Within PET-OMat-S (machine-learned potential), HfNZr (No. 65) is found to have a softest optical mode frequency at q = 0 (negative if unstable) of -91.20 cm⁻¹. Within GGA-PBE, BrCu2N (No. 5) is found to have a softest optical mode frequency at q = 0 (negative if unstable) of 60.76 cm⁻¹. Within GGA-PBEsol, N2ScY (No. 12) (+1.6% uniaxial deformation along [100]) is found to have a softest optical mode frequency at q = 0 (negative if unstable) of 114.3 cm⁻¹. Within SevenNet-0 (machine-learned potential), CuNi4Sn5 (No. 83) is found to have a softest optical mode frequency at q = 0 (negative if unstable) of -66.88 cm⁻¹. Within GGA-PBEsol, Pd3Ru (No. 221) is found to have a softest optical mode frequency at q = 0 (negative if unstable) of 163.6 cm⁻¹. Within MACE-MPA-0+D3(BJ) (machine-learned potential), Ca2InO6Sb (No. 123) is found to have a softest optical mode frequency at q = 0 (negative if unstable) of -132.1 cm⁻¹. hcp elemental iron ((0001) plane strained biaxially by +1.5%, remaining dimensions unchanged) was studied in PET-MAD-S 1.6 (machine-learned potential), where its softest optical mode frequency at q = 0 (negative if unstable) equals 240.8 cm⁻¹. ordered W0.5Mo0.5Se2 (No. 187) (under biaxial strain of +2.4% in the (0001) plane) was studied in PBE+D3(BJ), where its softest optical mode frequency at q = 0 (negative if unstable) equals 26.91 cm⁻¹. Within r²SCAN, AlCGaO (No. 160) (at p = 5 GPa) is found to have a softest optical mode frequency at q = 0 (negative if unstable) of 154.1 cm⁻¹. HfZrS2Se2 (P-3m1) (+2% uniaxial strain along [1-100]) was studied in MACE-MPA-0+D3(BJ) (machine-learned potential), where its softest optical mode frequency at q = 0 (negative if unstable) equals 21.98 cm⁻¹. Within revPBE, AuCu2 (No. 164) (-1% uniaxial deformation along [0001]) is found to have a softest optical mode frequency at q = 0 (negative if unstable) of 62.94 cm⁻¹. Within SevenNet-l3i5 (machine-learned potential), Sc2Ga2SbN5 (I-4m2) is found to have a softest optical mode frequency at q = 0 (negative if unstable) of 24.00 cm⁻¹. HfNTa (No. 157) was studied in PET-OMAD-S (machine-learned potential), where its softest optical mode frequency at q = 0 (negative if unstable) equals 93.15 cm⁻¹. As2GaIn3Sb2 (No. 115) was studied in GGA-PBEsol, where its softest optical mode frequency at q = 0 (negative if unstable) equals 27.19 cm⁻¹. BiFe2O6Ru (No. 146) was studied in MACE-MPA-0 (machine-learned potential), where its softest optical mode frequency at q = 0 (negative if unstable) equals 101.2 cm⁻¹. PbTe2Zn (No. 140) was studied in GGA-PBE, where its softest optical mode frequency at q = 0 (negative if unstable) equals -34.27 cm⁻¹. BiCuOSe (No. 129) (at p = 16 GPa) was studied in LDA, where its softest optical mode frequency at q = 0 (negative if unstable) equals 70.24 cm⁻¹. Within GGA-PBE, magnesium metasilicate (No. 155) is found to have a softest optical mode frequency at q = 0 (negative if unstable) of 214.6 cm⁻¹ and a relative permittivity εr (electronic contribution, averaged over directions) of 3.264. In the lab, MgSiO3 (Pbca) shows an electronic permittivity of 2.69 (along b, 60 K, polarised infrared reflectance). Within GGA-PBEsol, Al6O12W (No. 148) is found to have a softest optical mode frequency at q = 0 (negative if unstable) of 189.5 cm⁻¹, a relative permittivity εr (electronic contribution, averaged over directions) of 4.305, a directionally averaged long-wavelength refractive index of 2.075 and a signed birefringence (nε − nω) of -0.040. Within PET-MAD-S 1.6 (machine-learned potential), Ga6SbPSe4 (C2/m) is found to have a softest optical mode frequency at q = 0 (negative if unstable) of 12.79 cm⁻¹. Fe3CoPd3Ni5 (Pmm2) was studied in EAM (force field), where its softest optical mode frequency at q = 0 (negative if unstable) equals 83.77 cm⁻¹. ordered GeSe0.75Te0.25 (No. 6) was studied in rev-vdW-DF2, where its softest optical mode frequency at q = 0 (negative if unstable) equals 19.92 cm⁻¹. Mg2O3Zn (No. 164) was studied in AM05+U, where its softest optical mode frequency at q = 0 (negative if unstable) equals 143.7 cm⁻¹, its relative permittivity εr (electronic contribution, averaged over directions) equals 3.572, its directionally averaged long-wavelength refractive index equals 1.890 and its signed birefringence (nε − nω) equals -0.019. Within MACE-MPA-0 (machine-learned potential), InP2Tl (No. 160) is found to have a softest optical mode frequency at q = 0 (negative if unstable) of 45.74 cm⁻¹.